First-principles data

When CaK2C2O6 (space group R-3m, #166) ((10-10) in-plane biaxial strain of -2%) is calculated with PBEsol (remark: without LO-TO splitting), the highest optical phonon frequency at Γ is 1430 cm-1. In experiments on unstrained CaK2C2O6 (R-3m), the highest zone-centre phonon is 1401 cm⁻¹ (Raman spectroscopy).
We ran WC on Cd2HgTe3 (space group I-4m2) (-2.4% biaxial strain in the (001) plane) (remark: without LO-TO splitting) and found that its highest optical phonon frequency at Γ is 167 cm-1.
We ran PBE on CdSrPF (space group P4/nmm, #129) (remark: without LO-TO splitting) and found that its highest optical phonon frequency at Γ is 294 cm-1.
When Fe2PtCo (space group Pmmm) is calculated with SevenNet-l3i5 (machine-learned potential) (remark: without LO-TO splitting), the highest optical phonon frequency at Γ is 302 cm-1.
We ran PET-OMAD-S (machine-learned potential) on Nb2TiCN2 (space group P3m1, #156) (remark: without LO-TO splitting) and found that its highest optical phonon frequency at Γ is 671 cm-1.
When LiSbBr4 (space group R-3m, #166) is calculated with vdW-DF-C09 (remark: without LO-TO splitting), the highest optical phonon frequency at Γ is 258 cm-1.
When C15 LaNi2 (space group Fd-3m) (-1.5% biaxial strain in the (001) plane) is calculated with PBE (remark: without LO-TO splitting), the highest optical phonon frequency at Γ is 218 cm-1.
When BiInCuAu (space group P3m1, #156) is calculated with PBEsol (remark: without LO-TO splitting), the highest optical phonon frequency at Γ is 198 cm-1.
When cubic rubidium zinc fluoride (+0.75% shear deformation between [110] and [001]) is calculated with PBEsol (remark: without LO-TO splitting), the highest optical phonon frequency at Γ is 379 cm-1.
We ran GFN1-xTB (tight binding) on MoSSe (space group P-6m2, #187) ((0001) in-plane biaxial strain of -1%) (remark: doubtful: it relaxed to a cell whose proportions differ from the given one's by over 8%; without LO-TO splitting) and found that its highest optical phonon frequency at Γ is 396 cm-1. In the lab, MoSSe (Janus 2H-type monolayer, P3m1) shows a highest zone-centre phonon of 441 cm⁻¹ (monolayer, 298 K, Raman).
When Al2TaTi (space group P3m1, #156) is calculated with PET-MAD-S 1.6 (machine-learned potential) (remark: without LO-TO splitting), the highest optical phonon frequency at Γ is 387 cm-1.
We ran CHGNet 0.3.0 (machine-learned potential) on L12 Ag3Au (remark: without LO-TO splitting) and found that its highest optical phonon frequency at Γ is 112 cm-1.
We ran PET-OMAD-S (machine-learned potential) on MgSnN2 (space group R3m) (on the lattice of MgGeN2) (remark: without LO-TO splitting) and found that its highest optical phonon frequency at Γ is 773 cm-1.
When ZnNd2O4 (space group I4/mmm, #139) is calculated with SevenNet-0 (machine-learned potential) (remark: without LO-TO splitting), the highest optical phonon frequency at Γ is 681 cm-1.
When AlInO3 (space group R3c, #161) is calculated with PBE (remark: without LO-TO splitting), the highest optical phonon frequency at Γ is 656 cm-1.
When Zn5LiO3F5 (space group R3m, #160) is calculated with SevenNet-0 (machine-learned potential) (remark: without LO-TO splitting), the highest optical phonon frequency at Γ is 606 cm-1.